First-principles data

According to HSE, tin telluride (SnTe) in P63/mmc, no. 194 (initial structure: wurtzite) has a calculated smallest direct gap of 0.762 eV. Experimentally, SnTe (Fm-3m) has a band gap of 0.3 eV (0 K).
According to GGA-PBE, LaSbAl2O6 in I-42m, no. 121 has a calculated smallest direct gap of 1.887 eV.
According to GW (G0W0 from PBE), ordered MgS0.5Se0.5 in P3m1, no. 156 ([0001] axis strained uniaxially by +1%) has a calculated smallest direct gap of 4.370 eV.
According to r²SCAN, rock-salt lithium hydride ([110] axis strained by +3%, remaining dimensions unchanged) has a calculated smallest direct gap of 3.616 eV.
According to DFT-LDA, ordered Mg0.25Cd0.25Zn0.5O in Cm, no. 8 has a calculated smallest direct gap of 0.757 eV.
According to HSE, Sn2OF2 in C2/m, no. 12 (+1.6% (100) biaxial strain) has a calculated smallest direct gap of 3.517 eV.
According to HSE06@PBE, lithium bismuthate (LiBiO3) in R-3c, no. 167 (-2% (0001) biaxial strain) has a calculated smallest direct gap of 1.899 eV. In experiments on unstrained LiBiO3 (Pccn), the optical gap is 1.7 eV (diffuse reflectance).
At the HSE level, In2AlN3 in P63mc shows a calculated smallest direct gap of 1.400 eV.
At the AM05 level, Ba2LaNbO6 in C2/m, no. 12 shows a calculated smallest direct gap of 3.157 eV.
According to HSEsol, KBiZr2O6 in I-42m, no. 121 has a calculated smallest direct gap of 3.496 eV.
According to HSE, a sheet of ScGeBiS4 has a calculated smallest direct gap of 1.880 eV.
At the GW (G0W0 from PBEsol) level, full-Heusler NbFe2Al (remark: doubtful: the step to a band edge, which was taken from another method's bands, may not hold here) shows a calculated smallest direct gap of 0.247 eV.
At the GGA-PBEsol level, Ga2AlAs3 in Imm2, no. 44 (+0.8% (001) biaxial strain) shows a calculated smallest direct gap of 0.750 eV.
According to PBE0@PBE, Pb5HgSTe5 in Cm, no. 8 has a calculated smallest direct gap of 1.866 eV.
At the HSE06@PBE level, Li2NbBiO6 in R-3 shows a calculated smallest direct gap of 2.823 eV.
According to vdW-DF-C09, Sr2ZrTiO6 in Pmm2 has a calculated smallest direct gap of 2.831 eV.
According to GGA-PBEsol, ScCu3Se3 in R-3, no. 148 (5 GPa) has a calculated smallest direct gap of 0.859 eV.
According to GGA-PBE, GeSiN2O in P21 (-0.75% biaxial strain in the (100) plane) has a calculated smallest direct gap of 3.736 eV.
According to SCAN, AgAlMo2O8 in P2, no. 3 has a calculated smallest direct gap of 1.215 eV.
At the GGA-PBEsol level, BiIn2GaO6 in R3, no. 146 shows a calculated smallest direct gap of 2.438 eV.
At the GGA-PBEsol level, ScNO4 in I-4, no. 82 shows a calculated smallest direct gap of 2.850 eV.
According to B3LYP, Al7P3As2Sb2 in R3m, no. 160 (-1.5% (0001) biaxial strain) has a calculated smallest direct gap of 1.956 eV.
At the r²SCAN level, hexagonal WO3 in P6/mmm (at 15 GPa) shows a calculated smallest direct gap of 1.903 eV. As measured, WO3 (P21/c) at ambient pressure has a smallest direct gap of 3.5 eV (direct optical gap, photoelectrochemical).
At the rSCAN level, TiSSe in P63mc, no. 186 (with the lattice vectors of SnSSe) shows a calculated smallest direct gap of 0.407 eV.
At the GGA-PBE level, Y2TaPO8 in Cm, no. 8 shows a calculated smallest direct gap of 3.335 eV.
At the GFN1-xTB (tight binding) level, a sheet of molybdenum diselenide (MoSe2) (-0.5% in-plane biaxial strain) shows a calculated smallest direct gap of 1.357 eV.
At the GW (G0W0 from PBE) level, MgZn2O3 in P3m1 shows a calculated smallest direct gap of 2.738 eV. Measurements on MgZn2O3 (alloy, P63mc) find a band gap of 3.99 eV (film, optical transmission).
At the GGA-PBEsol level, PbZrO2Se in P4/mmm, no. 123 (7.5 GPa) shows a calculated smallest direct gap of 0.874 eV.
At the GGA-PBEsol level, ordered Sn0.5Ge0.25Si0.25O2 in Pm, no. 6 (-0.75% (001) biaxial strain) shows a calculated smallest direct gap of 1.572 eV.
At the PBE0@PBE level, Cd3S2Se in P3m1, no. 156 (-3% (10-10) biaxial strain) shows a calculated smallest direct gap of 2.367 eV.
According to GGA-PBEsol, θ-alumina in C2/m, no. 12 (-3% (001) biaxial strain) has a calculated smallest direct gap of 5.198 eV. In experiments on unstrained Al2O3 (α, R-3c), the band gap is 8.8 eV (direct).
According to PBE0@PBE, cubic rubidium hexabromostannate (+1.5% (110) biaxial strain) has a calculated smallest direct gap of 2.998 eV.